DFT results

With r2SCAN, we obtain for Au5 Mn1 [P-62m, no. 189] (at 3 GPa) a magnetization M of 0.74 μB per atom. Calculations on K1 Na2 O4 Sb1 [I-42m, no. 121] (in the RbNa₂SbO₄ lattice) with RS-DDH yield a theoretical bandgap energy of 6.19 eV. Calculations on Ge1 Hf1 [Cmcm, no. 63] with PBEsol yield a resistivity ρ at 300 K of 22.1 μΩ-cm. As measured, Ge1 Hf1 (Pnma) has a resistivity of 160 μΩ cm (polycrystal, 293 K, four-probe). Calculations on C5 Pb1 Si4 [R3m, no. 160] with PET-OMat-S+D3(BJ) (machine-learned potential) yield a bulk modulus of 178 GPa. With PET-OMAD-S (machine-learned potential), we obtain for Hg6 S5 Se1 [R3m, no. 160] a mean atomic volume of 25.9 Å^3/atom. With HSE06, we obtain for Mg1 Pt1 Zn1 [Pm, no. 6] a theoretical bandgap energy of 0.00 eV. Calculations on Au1 Mg1 Rb1 S2 [Cmme, no. 67] with MACE-MPA-0 (machine-learned potential) yield a minimum optical phonon frequency ω_min at the Γ point (imaginary modes negative) of 16.10 1/cm. With PBEsol, we obtain for Y2Na2S2TeSe [Amm2] (remark: doubtful) a mean high-frequency relative permittivity of 7.210 and a static refractive index n(0) averaged over directions of 2.685. Calculations on As4 Ca3 Pd1 [Immm, no. 71] with LDA (remark: doubtful: it includes the strain energy of another functional's geometry) yield an E_f of -0.90 eV per atom. With r2SCAN+D3(BJ)-ATM, we obtain for Sc2 Se3 [P2₁/m, no. 11] a total (electronic + ionic) dielectric constant of 17.0. Calculations on As2 Li3 Y1 [P-3m1, no. 164] with r2SCAN yield a crystal density of 4.138 g/cc, an avg. NN distance rNN of 2.620 Å, a lattice parameter a of 4.214 Å, a c-axis lattice parameter of 6.773 Å and a ⟨d⟩ from the As site to its 10 NNs of 2.804 Å. Calculations on Br6 Cs2 Mn1 Pb1 [P-3m1, no. 164] with r2SCAN+rVV10 yield a me* of 0.99 mₑ.